Calculated properties

[MACE-MPA-0 (machine-learned potential)] monoclinic PtCu6Al7 intermetallic (P2/m, no. 10) (remark: doubtful: it relaxed to a cell whose proportions differ from the given one's by over 8%): bulk elastic modulus = 128 GPa
[r2SCAN+D3(BJ)] orthorhombic indium gallium oxide (InGaO3) (Cmc21, no. 36): volume = 12 Å^3/atom; vs measured: InGaO3 (P63/mmc): volume = 11.42 Å³/atom (diffraction)
[PBEsol] hexagonal potassium cerium fluoride (K2CeF6) (P-62m, no. 189): G_Hill = 20.58 GPa, Young's modulus E in the Hill approximation = 53.95 GPa, second-order elastic constant C11 = 74.49 GPa, second-order elastic constant C12 = 37.49 GPa, second-order elastic constant C13 = 21.81 GPa
[LDA] MnGa4 (Im-3m), +1% biaxial strain in the (110) plane (remark: not the ground state): mean density of states in a window of roughly ±0.2 eV centred on E_F = 0.591 states/eV per atom, spin polarization around the Fermi energy = 19.56 %, largest local magnetic moment (spin contribution) = 0.266 Bohr magnetons, strain energy E_s = 2.385 meV per atom, average of the two in-plane principal stresses (tension taken as positive) = 2.340 GPa; vs measured: MnGa4 (Im-3m): ordered moment = 0.8 μB (for Mn, at 1.5 K, by neutron powder diffraction, on a polycrystal)
[SCAN] tetragonal VBAsO (P4/nmm, no. 129): mean density of states in a window of roughly ±0.2 eV centred on E_F = 0.309 states/eV per atom, spin polarization around the Fermi energy = 82.27 %, largest local magnetic moment (spin contribution) = 2.326 Bohr magnetons
[rVV10] triclinic C8H6N2O2Se4 (P-1, no. 2): ΔE_f = -0.1 eV atom⁻¹
[PBEsol] orthorhombic hafnium vanadium carbide (HfV2C2) (Immm, no. 71): bulk elastic modulus = 215 GPa
[PET-MAD-S 1.6 (machine-learned potential)] rhombohedral Pt3Ag5 intermetallic (R-3m, no. 166): G_Hill = 40.85 GPa, Young's modulus E in the Hill approximation = 111.4 GPa, second-order elastic constant C11 = 226.7 GPa, second-order elastic constant C12 = 113.4 GPa, second-order elastic constant C13 = 89.17 GPa, second-order elastic constant C33 = 196.3 GPa
[SevenNet-0 (machine-learned potential)] SrBF5 (Pmn21): G_Hill = 14.38 GPa, Young's modulus E in the Hill approximation = 39.11 GPa, Voigt-Reuss-Hill Poisson ratio ν_VRH = 0.360, polycrystalline longitudinal sound velocity = 4.262 km s⁻¹, transverse elastic wave velocity in the polycrystal = 1.994 km s⁻¹, elastic-constant Debye temperature T_D = 286.6 K
[r²SCAN] trigonal ruthenium iridium oxide (Ru2IrO6) (P-3m1, no. 164), (0001) in-plane biaxial strain of +0.8%: a-axis lattice constant = 3.473 angstrom, c-axis length = 8.201 angstrom, mass density = 9.505 g/cm3, mean NN distance = 2.063 angstrom, shortest Ru–X distance (X in the first shell) = 2.060 angstrom, d_max from Ru to its first coordination shell = 2.120 angstrom
[HSE06+D3(BJ)] trigonal Pt5S3Se6Te (P3m1, no. 156), (0001) in-plane biaxial strain of +0.75%: computed VBM–CBM gap = 0.0 eV
[rVV10] InSe (C2/m) (remark: doubtful: it relaxed to a cell whose proportions differ from the given one's by over 8%): volume = 28 Å^3/atom
[TM] IrPtNi2Al4 (I4mm), +1.5% uniaxial strain along [110]: mean density of states in a window of roughly ±0.2 eV centred on E_F = 0.467 states/eV per atom
[PBEsol] orthorhombic Sc3Hf2ZrRu3Ir3 (Imm2, no. 44), (010) in-plane biaxial strain of -0.75%: mean density of states in a window of roughly ±0.4 eV centred on E_F = 0.323 states/eV per atom, strain energy E_s = 1.953 meV per atom, average of the two in-plane principal stresses (tension taken as positive) = -2.599 GPa
[PBEsol] tetragonal NbZn2Al intermetallic (P4/mmm, no. 123): ΔE_f = -0.3 eV atom⁻¹
[HSE06] rhombohedral Sc4Ir2Zn intermetallic (R-3m, no. 166): mean density of states in a window of roughly ±0.2 eV centred on E_F = 0.522 states/eV per atom
[PET-OMAD-S (machine-learned potential)] monoclinic Pb4Sn3S6Se (Cm, no. 8): ΔE_f = -0.5 eV atom⁻¹
[PBEsol] tetragonal barium zirconium sulfide (Ba4Zr3S10) (I4/mmm, no. 139), under uniaxial strain of +3% in the [110] direction, other dimensions fixed: strain energy E_s = 7.783 meV per atom, stress along the uniaxial loading direction (positive for tension) = 3.155 GPa
[r²SCAN] orthorhombic AgPS (Pnma, no. 62): volume = 21 Å^3/atom
[PBEsol] orthorhombic TaNbMn2Cr2 intermetallic (Imm2, no. 44): volume = 13 Å^3/atom
[r²SCAN] La3Zn4Si2 (P-62m): bulk elastic modulus = 67 GPa
[r²SCAN] Chevrel-phase Mo3Te4: a-axis lattice constant = 10.38 angstrom, c-axis length = 11.90 angstrom, mass density = 7.160 g/cm3, mean NN distance = 2.714 angstrom, shortest Te–X distance (X in the first shell) = 2.741 angstrom, d_max from Te to its first coordination shell = 2.894 angstrom; vs measured: a = 10.179, c = 11.674 Å (293 K, diffraction)
[LDA] cubic barium cadmium osmium oxide (Ba2CdOsO6) (Fm-3m, no. 225): magnetic moment = 0.2 Bohr magnetons per atom
[r²SCAN] tetragonal MgCd4S4Te (I-4m2, no. 119): electron band mass = 0.16 m_e
[LDA] trigonal CoPt intermetallic (P-3m1, no. 164), (0001) biaxial strain, ε_∥ = +1%, ε_⊥ = 0: magnetic moment = 1.0 Bohr magnetons per atom; vs measured: unstrained CoPt (L1_0, P4/mmm): saturation moment per atom = 0.95 μB (sample only partially ordered, neutron diffraction)
[MACE-MPA-0 (machine-learned potential)] Pb7S5SeTe (R3m) (remark: without LO-TO splitting): highest optical phonon frequency at Γ = 260 cm^-1
[r2SCAN+rVV10] orthorhombic lead sulfide (PbS) (Cmcm, no. 63): median optical transition energy E_med = 3.553 eV
[PBEsol] orthorhombic Mg3Y2Co2 intermetallic (Cmmm, no. 65), +1.2% shear deformation between [100] and [010]: mean density of states in a window of roughly ±0.2 eV centred on E_F = 0.739 states/eV per atom, strain energy E_s = 0.324 meV per atom, τ = 0.408 GPa
[r2SCAN+SOC] hexagonal indium hafnium carbide (In2HfC) (P63/mmc, no. 194): volume = 18 Å^3/atom
[MACE-MPA-0 (machine-learned potential)] rhombohedral zinc vanadium manganese oxide (Zn2V3MnO8) (R-3m, no. 166): frequency of the lowest Γ-point optical mode (negative values denote imaginary frequencies) = -211.3 cm^-1
[rVV10] C10F8 (P21/c), at 0.5 GPa: computed lowest direct band-gap energy E_dir = 2.900 eV
[PET-OMat-S (machine-learned potential)] tetragonal MnGe4Te5 (I4, no. 79) (remark: not the ground state): ΔE_f = -0.1 eV atom⁻¹